Q: What does r2SCAN give for Au3Ag5In4 (P3m1)?
A: The a-axis lattice constant is 3.182 angstrom and the cell parameter along the c axis is 26.83 angstrom.

Task: estimate the PBEsol result for the point defect W_Mo in majindeite (Mg2Mo3O8) (1 in every 6 substituted) (remark: doubtful: this method may have relaxed the cell to another structure than the given one).
Answer: a-axis lattice constant 5.756 angstrom, cell parameter along the c axis 10.34 angstrom, ⟨d⟩ from the doped site to its 6 NNs 2.017 angstrom and relative change in mean atomic volume 0.270 %

Q: What does r2SCAN give for Mg2ScGe (P4/mmm)?
A: The a-axis lattice constant is 4.170 angstrom and the cell parameter along the c axis is 4.453 angstrom.

Q: What does HSE06 give for monoclinic InVO4 (C2/m)?
A: The a-axis lattice constant is 10.29 angstrom, the unit-cell parameter b is 9.426 angstrom, the cell parameter along the c axis is 7.042 angstrom and the lattice parameter β (conventional cell) is 104.7 °.
As measured, InVO4 (C2/m) has a = 10.271, b = 9.403, c = 7.038 Å (powder X-ray diffraction, on the paper's own axes).

Task: estimate the r2SCAN result for Fe3Pt (Pm-3n).
Answer: a-axis lattice constant 4.729 angstrom

Task: estimate the PBEsol result for a (100)-oriented slab of FeGe2 (~9 Å thick).
Answer: a-axis lattice constant 4.880 angstrom, unit-cell parameter b 5.807 angstrom, mean nearest-neighbor separation 2.394 angstrom and height difference Δz between the highest and lowest atoms 7.610 angstrom

Task: estimate the HSE06 result for tetragonal LaNbO4.
Answer: a-axis lattice constant 5.394 angstrom and cell parameter along the c axis 11.63 angstrom

Q: What does PBEsol give for a (100) film of SrLa4Pt4 (about 10 Å thick (on the ordered crystal's own axes))?
A: The a-axis lattice constant is 5.855 angstrom, the unit-cell parameter b is 9.526 angstrom, the mean nearest-neighbor separation is 2.845 angstrom and the height difference Δz between the highest and lowest atoms is 8.179 angstrom.

Task: estimate the PBEsol result for the point defect Cu_Co (6-fold site) in CaCu5-type YCo5 (doped with 6.67% copper).
Answer: a-axis lattice constant 4.835 angstrom, cell parameter along the c axis 3.902 angstrom, ⟨d⟩ from the doped site to its 6 NNs 2.414 angstrom and relative change in mean atomic volume 0.423 %

Task: estimate the PBEsol result for Fe3CoAl4 (P4/mmm).
Answer: a-axis lattice constant 2.838 angstrom and cell parameter along the c axis 11.37 angstrom

Q: What does r2SCAN give for Br substituting for B in Pt2B (P63/mmc) (1 in 8)?
A: The a-axis lattice constant is 3.061 angstrom, the cell parameter along the c axis is 10.09 angstrom, the ⟨d⟩ from the doped site to its 6 NNs is 2.451 angstrom and the relative change in mean atomic volume is 6.622 %.

Task: estimate the r²SCAN+D3(BJ) result for Br substituting for S (site 2 of 2) in Hf3TiS4Se4 (P-3m1) (1 in 12).
Answer: a-axis lattice constant 3.642 angstrom, cell parameter along the c axis 24.17 angstrom, ⟨d⟩ from the doped site to its 3 NNs 2.807 angstrom and relative change in mean atomic volume 0.622 %

Task: estimate the r2SCAN result for Ir substituting for Rh in RuRhAl2 (Fm-3m) (1 in 8).
Answer: a-axis lattice constant 5.954 angstrom, ⟨d⟩ from the doped site to its 8 NNs 2.580 angstrom and relative change in mean atomic volume 0.100 %

Q: What does r2SCAN give for the point defect Li_Ti (next to 9 Pd and 5 Ti) in Ti3Pd5 (P4/mmm) (1 in every 12 substituted)?
A: The a-axis lattice constant is 3.246 angstrom, the cell parameter along the c axis is 11.58 angstrom, the ⟨d⟩ from the doped site to its 14 NNs is 2.915 angstrom and the relative change in mean atomic volume is -0.628 %.

Task: estimate the r2SCAN result for CdSn3Se4 (R-3m).
Answer: a-axis lattice constant 4.212 angstrom and cell parameter along the c axis 40.96 angstrom

Task: estimate the r2SCAN result for the point defect Ru_Fe (site 1 of 2) in Fe3Co7 (P-6m2) (doped with 11.1% ruthenium).
Answer: a-axis lattice constant 2.483 angstrom, cell parameter along the c axis 20.95 angstrom, ⟨d⟩ from the doped site to its 12 NNs 2.551 angstrom and relative change in mean atomic volume 0.466 %

Task: estimate the r2SCAN result for the point defect Cr_Nb in Nb2GaC MAX phase (P6_3/mmc) (1 in every 16 substituted).
Answer: a-axis lattice constant 3.133 angstrom, cell parameter along the c axis 13.41 angstrom, ⟨d⟩ from the doped site to its 3 NNs 2.028 angstrom and relative change in mean atomic volume -1.378 %

Q: What does r²SCAN+D3(BJ) give for the point defect As_Te (site 1 of 4) in Hf3S2Te4 (P3m1) (1 in every 16 substituted)?
A: The a-axis lattice constant is 3.835 angstrom, the cell parameter along the c axis is 19.55 angstrom, the ⟨d⟩ from the doped site to its 3 NNs is 2.610 angstrom and the relative change in mean atomic volume is -0.841 %.

Q: What does r2SCAN give for the point defect Al_Sc in YSc2N3 (P-3m1) (1 in every 8 substituted)?
A: The a-axis lattice constant is 3.264 angstrom, the cell parameter along the c axis is 7.983 angstrom, the ⟨d⟩ from the doped site to its 6 NNs is 2.223 angstrom and the relative change in mean atomic volume is -1.927 %.

Q: What does HSE06 give for In substituting for Lu in M-type LuTaO4 (C2/c) (1 in 4)?
A: The a-axis lattice constant is 6.901 angstrom, the unit-cell parameter b is 10.90 angstrom, the cell parameter along the c axis is 4.997 angstrom, the ⟨d⟩ from the doped site to its 8 NNs is 2.319 angstrom and the relative change in mean atomic volume is -0.606 %.

Q: What does r2SCAN give for CuIn2 (I4_1/acd)?
A: The a-axis lattice constant is 6.344 angstrom and the cell parameter along the c axis is 24.07 angstrom.

Task: estimate the r2SCAN result for the point defect Zn_Ga (site 3 of 6) in Ga6P5Sb (P3m1) (1 in every 18 substituted).
Answer: a-axis lattice constant 3.899 angstrom, cell parameter along the c axis 19.57 angstrom, ⟨d⟩ from the doped site to its 4 NNs 2.375 angstrom and relative change in mean atomic volume -0.475 %

Task: estimate the r2SCAN result for the point defect Y_Sr in SrSnO3 (Imma) (1 in every 6 substituted).
Answer: a-axis lattice constant 5.771 angstrom, unit-cell parameter b 8.109 angstrom, cell parameter along the c axis 5.764 angstrom, ⟨d⟩ from the doped site to its 5 NNs 2.328 angstrom and relative change in mean atomic volume 1.137 %

Task: estimate the HSE06 result for Li4CuCl5 (R3m).
Answer: a-axis lattice constant 3.873 angstrom and cell parameter along the c axis 47.29 angstrom

Q: What does r²SCAN+D3(BJ) give for the point defect Zn_Ti in 1T-TiTe2 (P-3m1) (1 in every 9 substituted)?
A: The a-axis lattice constant is 3.807 angstrom, the cell parameter along the c axis is 6.489 angstrom, the ⟨d⟩ from the doped site to its 6 NNs is 2.805 angstrom and the relative change in mean atomic volume is 0.496 %.

Task: estimate the r2SCAN result for Ge4Si3 (I-4m2).
Answer: a-axis lattice constant 3.939 angstrom and cell parameter along the c axis 38.89 angstrom

Q: What does r2SCAN give for ZnAl5S8 (I-4m2)?
A: The a-axis lattice constant is 7.085 angstrom and the cell parameter along the c axis is 10.02 angstrom.

Task: estimate the r2SCAN result for the point defect Zn_Al in TiCu3Al2 (P6_3/mmc) (1 in every 12 substituted).
Answer: a-axis lattice constant 4.100 angstrom, cell parameter along the c axis 11.10 angstrom, ⟨d⟩ from the doped site to its 7 NNs 2.514 angstrom and relative change in mean atomic volume -0.116 %

Task: estimate the PBEsol result for Al2PN (Cm).
Answer: a-axis lattice constant 6.063 angstrom, unit-cell parameter b 10.37 angstrom, cell parameter along the c axis 5.580 angstrom and lattice parameter β (conventional cell) 90.21 °

Task: estimate the HSE06 result for Sr6S5Se (C2/m).
Answer: a-axis lattice constant 7.443 angstrom, unit-cell parameter b 12.89 angstrom, cell parameter along the c axis 7.443 angstrom, crystallographic density D_x 3.773 g/cm^3, mean nearest-neighbor separation 3.010 angstrom and lattice parameter β (conventional cell) 109.5 °

Task: estimate the r2SCAN result for the point defect Ni_Pt in La2PtAuZn4 (Amm2) (1 in every 4 substituted).
Answer: a-axis lattice constant 7.105 angstrom, unit-cell parameter b 4.502 angstrom, cell parameter along the c axis 10.02 angstrom, ⟨d⟩ from the doped site to its 9 NNs 2.739 angstrom and relative change in mean atomic volume -0.609 %

Task: estimate the r²SCAN+D3(BJ) result for the point defect As_S (site 5 of 6) in ZrNbSnS6 (P3m1) (1 in every 24 substituted).
Answer: a-axis lattice constant 3.571 angstrom, cell parameter along the c axis 17.66 angstrom, ⟨d⟩ from the doped site to its 3 NNs 2.664 angstrom and relative change in mean atomic volume 0.424 %